Computed values

| formula | symmetry | experiment | functional | result |
|---|---|---|---|---|
| GdAl3O6 | P63/m | - | DFT-PBE | total magnetic moment per atom 0.0 Bohr magnetons per atom |
| Rb$_2$MgSb$_4$O$_{12}$ | No. 12 | - | r2SCAN+rVV10 | heat of formation -1.9 eV per atom |
| Rb$_7$Au$_5$O$_2$ | No. 71 | volume 31.26 Å³/atom (diffraction) | DFT-PBE | volume per atom 33 Å³/atom |
| Zr2IBr3 | Pm | - | r2SCAN+rVV10 | heat of formation -1.4 eV per atom |